Volume: calculated and measured

### C2H8AsNO6 (P21/c)
| source | value | notes |
|---|---|---|
| r2SCAN+rVV10 | 8.77 Å³/atom | calculated |
| measured | 9.17 Å³/atom | 293 K, diffraction |

### DyCu(TeO3)2Cl (P21/c)
| source | value | notes |
|---|---|---|
| r2SCAN meta-GGA | 16.48 Å³/atom | calculated |
| r2SCAN+U | 16.54 Å³/atom | calculated |
| measured | 16.48 Å³/atom | 293 K, diffraction |

### NaCl-type YbS
| source | value | notes |
|---|---|---|
| PBE0 | 23.24 Å³/atom | calculated |
| GGA-PBEsol | 20.34 Å³/atom | calculated |
| DFT-LDA | 19.62 Å³/atom | calculated |
| measured | 22.87 Å³/atom | diffraction |

### C9H9CuNO2S (P-1)
| source | value | notes |
|---|---|---|
| r2SCAN+rVV10 | 9.63 Å³/atom | calculated |
| measured | 9.96 Å³/atom | 120 K, diffraction |

### C4H12BrP (P63mc)
| source | value | notes |
|---|---|---|
| r2SCAN+rVV10 | 11.28 Å³/atom | calculated |
| measured | 11.90 Å³/atom | 295 K, diffraction |

### geigerite Mn5(HAsO4)2(AsO4)2·10H2O
| source | value | notes |
|---|---|---|
| r2SCAN+U | 9.77 Å³/atom | calculated |
| measured | 9.83 Å³/atom | diffraction |

### BaPrSn2S6 (Pmc21)
| source | value | notes |
|---|---|---|
| r2SCAN meta-GGA | 24.62 Å³/atom | calculated |
| measured | 24.01 Å³/atom | 293 K, diffraction |

### KCr5S8 (C2/m)
| source | value | notes |
|---|---|---|
| r2SCAN meta-GGA | 18.55 Å³/atom | calculated |
| GGA-PBE | 18.2 Å³/atom | calculated |
| measured | 18.20 Å³/atom | diffraction |

### Y2CH2 (P-3m1)
| source | value | notes |
|---|---|---|
| r2SCAN meta-GGA | 13.97 Å³/atom | calculated |
| GGA-PBEsol | 13.47 Å³/atom | calculated |
| GGA-PBE | 13.97 Å³/atom | calculated |
| measured | 13.88 Å³/atom | diffraction |

### Magnéli phase V5O9
| source | value | notes |
|---|---|---|
| HSE06 hybrid DFT | 10.12 Å³/atom | calculated |
| PBE0 | 10.12 Å³/atom | calculated |
| DFT-LDA | 9.25 Å³/atom | calculated |
| measured | 9.99 Å³/atom | diffraction |
| measured | 10.00 Å³/atom | diffraction |
| measured | 10.09 Å³/atom | diffraction |

### chalcopyrite-type LiPN2
| source | value | notes |
|---|---|---|
| GGA-PBEsol | 9.299 Å³/atom | calculated |
| HSE06 hybrid DFT | 9.23 Å³/atom | calculated |
| GGA-PBE | 9.51 Å³/atom | calculated |
| measured | 9.31 Å³/atom | diffraction |

### ferroelectric (NH4)2SO4
| source | value | notes |
|---|---|---|
| r2SCAN+rVV10 | 8.01 Å³/atom | calculated |
| measured | 8.27 Å³/atom | 180 K, diffraction |

### PrSc3(BO3)4 (C2/c)
| source | value | notes |
|---|---|---|
| r2SCAN meta-GGA | 11.06 Å³/atom | calculated |
| measured | 11.00 Å³/atom | diffraction |

### CaNiSi2O6 (C2/c)
| source | value | notes |
|---|---|---|
| HSE06 hybrid DFT | 11 Å³/atom | calculated |
| GGA-PBE | 11.28 Å³/atom | calculated |
| r2SCAN meta-GGA | 10.89 Å³/atom | calculated |
| measured | 10.89 Å³/atom | diffraction |
| measured | 10.88 Å³/atom | diffraction |
| measured | 10.88 Å³/atom | diffraction |

### MgZn2-type KNa2
| source | value | notes |
|---|---|---|
| GGA-PBEsol | 46.69 Å³/atom | calculated |
| r2SCAN meta-GGA | 49.37 Å³/atom | calculated |
| DFT-LDA | 41.9 Å³/atom | calculated |
| measured | 49.76 Å³/atom | diffraction |

### Ho(SO4)(OH) (P21/c)
| source | value | notes |
|---|---|---|
| r2SCAN meta-GGA | 10.87 Å³/atom | calculated |
| measured | 10.91 Å³/atom | 100 K, diffraction |